CuSc$_2$Te$_2$F$_4$ (Pmm2, #25) by r2SCAN+rVV10 → atomic volume 20.4 Å3/atom
ScVN$_2$ (P6$_3$/mmc, #194) by r2SCAN → E$_f$ -1.70 eV atom⁻¹
rhombohedral Sb$_2$Se$_3$, no spin by r2SCAN+rVV10 → atomic volume 27.2 Å3/atom [lab value: Sb2Se3 (Pnma): volume 26.92 Å³/atom (diffraction)]
VO$_2$F (P1, #1) by r2SCAN → atomic volume 12.1 Å3/atom
Fe$_2$Co$_3$Si (P$\bar{3}$m1, #164) by r2SCAN → atomic volume 11.2 Å3/atom
Li$_2$Mg$_4$BeSe$_6$ (I$\bar{4}$, #82), (1 0 1) facet by r2SCAN → specific surface energy 0.31 J m-2
RbTlBr4 (I41/a) by r2SCAN+rVV10 → elastic shear modulus 5 GPa, Young's modulus (Y) 12 GPa
Li6Cu5AuAs2OCl2 (P4/mmm), no spin by r2SCAN → density ρ 5.45 g/cm3, cohesive energy 3.53 eV atom⁻¹, DOS(E$_F$) 0.197 per eV per atom
CuCr$_2$O$_4$ (Pnma, #62) by r2SCAN+U → density ρ 5.48 g/cm3, decomposition energy ΔE$_d$ (compound minus competing phases) 13 meV atom⁻¹ [lab value: CuCr2O4 (phase not stated): density 5.4 g/cm³ (tetragonal)]
NaScGeS$_4$ (Pnma, #62) by DD-RSH-CAM with spin-orbit coupling → theoretical band gap 3.19 eV
GeNb$_2$O$_7$ (C2, #5) by r2SCAN+rVV10 → density ρ 4.94 g/cm3, decomposition energy ΔE$_d$ (compound minus competing phases) 66 meV atom⁻¹, cohesive energy 6.31 eV atom⁻¹
LaTa5N4 (C2/m), compare: mixture by BEEF-vdW → BEEF-vdW formation energy -0.957 eV atom⁻¹, BEEF-vdW ensemble standard deviation of the formation energy 0.157 eV atom⁻¹, spread in the energy relative to the mixture of competing phases 13 meV atom⁻¹, proportion of ensemble members predicting it to be more stable than the competing-phase mixture 0.00 %
InGaGe2Te (I-4m2) by r2SCAN+rVV10 → atomic volume 27.8 Å3/atom
TiMoC$_2$ (P6$_3$/mmc, #194) by PBEsol → bulk elastic modulus 303 GPa
Li$_{22}$Cu$_4$O$_{13}$ (C2/m, #12) by r2SCAN → theoretical band gap 2.38 eV
Nb3O (R-3c) by r2SCAN → E$_f$ -0.97 eV atom⁻¹
MgAl$_2$TiO$_6$ (R3, #146) by r2SCAN → density ρ 3.97 g/cm3, decomposition energy ΔE$_d$ (compound minus competing phases) 43 meV atom⁻¹, cohesive energy 6.30 eV atom⁻¹
Cs$_4$Mn$_3$(AsF$_6$)F$_9$ (P4/nmm, #129) by r2SCAN+U → largest local moment 4.28 μB, μ$_{0M}$ 0.00 T, E(lowest non-FM order) − E(FM) -18 meV per magnetic atom
Au$_2$MoS$_4$ (C2/m, #12) by r2SCAN+rVV10 → atomic volume 20.3 Å3/atom
BiNi$_3$O$_6$ (Pbcm, #57) by r2SCAN+U+rVV10 (remark: the magnetic order is undecided) → largest local moment 1.35 μB, μ$_{0M}$ 0.34 T, absolute value of the spin polarization at E$_F$ 90 %, E(lowest non-FM order) − E(FM) 0.0 meV per magnetic atom
Pt3Ge2 (Pnma) by r2SCAN → net magnetic moment μ 0.00 μB/atom
Sc2Mn3Al2B3 (C2/m) by r2SCAN (remark: the magnetic order is undecided) → largest local moment 3.67 μB, μ$_{0M}$ 0.00 T, absolute value of the spin polarization at E$_F$ 0.00 %, E(lowest non-FM order) − E(FM) 0.0 meV per magnetic atom
In$_2$O$_3$ (P2$_1$/c, #14) by r2SCAN → theoretical band gap 1.69 eV [lab value: In2O3 (Ia-3): band gap 2.8 eV (indirect)]
Ce3EuErN5 (Cm) by r2SCAN → decomposition energy ΔE$_d$ (compound minus competing phases) 23 meV atom⁻¹, DOS(E$_F$) 0.78 per eV per atom